DFT results

## AlN (Fm-3m)
DFT (PBEsol) results
atomic volume: 8.3 Å³ per atom
measured: AlN (P63mc): volume 10.43 Å³/atom (diffraction)

## GaYN2 (P-4m2), uniaxially strained by +1.5% along [001]
HSE06@PBE results
calculated minimum direct energy gap: 2.784 eV

## cubic perovskite MgKF3
HSE06 hybrid DFT results
calculated electronic band gap: 9.57 eV

## Hf2SnSrO6 (P4/mmm)
SevenNet-l3i5 (machine-learned potential) results
remark: without LO-TO splitting
maximum zone-center phonon frequency (no LO-TO splitting): 729 cm-1

## ordered Zr0.5Ti0.5O2 (P21/m), under biaxial strain of +1.5% in the (100) plane, other dimensions fixed
SevenNet-l3i5 (machine-learned potential) results
strain energy: 4.983 meV per atom
average in-plane normal stress (+ tensile, − compressive): 4.521 GPa

## Zr3Si3N8 (R3)
r2SCAN meta-GGA results
atomic volume: 11.8 Å³ per atom

## Cu2Al3 (P-3m1), -1.6% biaxial strain in the (0001) plane
DFT (PBE) results
density of states N(E) averaged over approximately E_F ± 0.2 eV: 0.258 states/eV per atom
strain energy: 6.036 meV per atom
average in-plane normal stress (+ tensile, − compressive): -4.139 GPa

## In5Cu2 (I4/mmm)
r2SCAN meta-GGA results
density of states N(E) averaged over approximately E_F ± 0.2 eV: 0.422 states/eV per atom